Computed values

defect chalcopyrite Al2Se4Zn, neutral selenium vacancy defect (v_{Se}) | r²SCAN+rVV10 | change of the net moment by a vacancy 0.00 μB
Hg2SO3F4 [P21/c] | HSE06+D3 | net magnetic moment 0.0 μB/atom
Cu3LiS7Si2Zn(100) surface [P1, triclinic] | the study of adsorption in HSE06+D4 (starting from r²SCAN's structures) | adsorption energy of H by HSE06+D4 1.25 eV
Ti2W [P-3m1, trigonal] | r²SCAN | shear modulus 52 GPa | Young's modulus 141 GPa
Pt7IrO15F [P32] | B3LYP | calculated band gap 0.8 eV
Br3Hg2I5Mo3 [P-1, triclinic] | HSE | calculated band gap 2.2 eV
Ge2Pt3 [Cmcm, orthorhombic] | r²SCAN | volume 16 Å³/atom; vs measured: Ge2Pt3 (Pnma): volume = 15.83 Å³/atom (diffraction)
Na3Zn4InF12 [R3] | r²SCAN+rVV10 | shear modulus 31 GPa | Young's modulus 83 GPa